First-principles data

Calculations on monoclinic CuMnGaS3 in Cm, No. 8 with r2SCAN+rVV10 yield a splitting between the lowest and next conduction bands at the conduction band minimum of 0.45 eV, a smallest separation ΔE_min to the next band for near-edge hole states of 0.23 eV, a smallest principal effective mass of holes of 0.47 m_e, a largest principal effective mass of holes of 35.12 m_e, an energy separation between the VBM and the opposite-spin valence band edge of 0.00 eV and an energy separation to the next band at the valence band maximum of 0.84 eV.
Calculations on tetragonal Zn15Be16SnTe32 in I-4m2, No. 119 with HSEsol yield a magnetic moment of 0.00 μ_B/atom.
Measurements on SrCuSF (P4/nmm) find a band gap of 3.1 eV. Calculations on SrCuSF in P4/nmm with HSE06 yield a theoretical direct band gap of 2.96 eV and a theoretical band gap including spin-orbit coupling of 2.95 eV.
Calculations on orthorhombic Sc6Rh2Al in Immm, No. 71 with r2SCAN yield a magnetic moment of 0.00 μ_B/atom.